Compound  Space group  expt.  Method  Bulk elastic modulus [GPa]
Ca₄Ti₃SnSi₄O₂₀  P1̄  -  DFT (r2SCAN)  132
Co2Si-type dinickel germanide  -  -  DFT (r2SCAN)  185
VCrGeC  P3̄m1  -  DFT (r2SCAN)  171
CuSn₂  Fm3̄m  -  DFT (r2SCAN)  72
Zr₆PtBi₂  P6̄2m  -  DFT (r2SCAN)  117
La₃N₂  P3̄m1  -  r2SCAN+rVV10  62
Ta₂V₃Ge  P6₃/mmc  -  DFT (r2SCAN)  199
NaRhSe₂  P3̄m1  -  r2SCAN+rVV10  65
Cu2BeGeSe4  I-4  -  r2SCAN+rVV10  75
Sr2Pt3In4  P-62m  -  DFT (r2SCAN)  79
B2 SrCd  -  -  DFT (r2SCAN)  27
Ag6SnO4(SO4)  I41/amd  -  DFT (r2SCAN)  69
Bi₈MoSb₃S₁₆Br₄  P1̄  -  r2SCAN+rVV10  45
LaMnGe₂  Cmcm  -  DFT (r2SCAN)  73
Cr3Si-type Mo₃Al  -  -  DFT (r2SCAN)  236
BaDyFe₄O₇  P1  -  r2SCAN+U  111
ScTa₄C₅  R3̄m  -  DFT (r2SCAN)  298
CoTiO3  R-3  -  r2SCAN+U  194
GeSiTe₃  P3̄1m  -  r2SCAN+D4  28
Co₂PtNb₄Se₁₂  C2/m  -  r2SCAN+rVV10  40
Pb₃(BO₃)₂  C2/m  -  r2SCAN+rVV10  46
ZnV2O6  P-1  ZnV2O6 (monoclinic ambient phase, C2/m): bulk modulus = 129 GPa (300 K, high-pressure synchrotron powder XRD)  r2SCAN+U  97
Sc₃CP  Cmcm  -  DFT (r2SCAN)  114
Ca₅Ga₂As₆  Pbam  -  DFT (r2SCAN)  54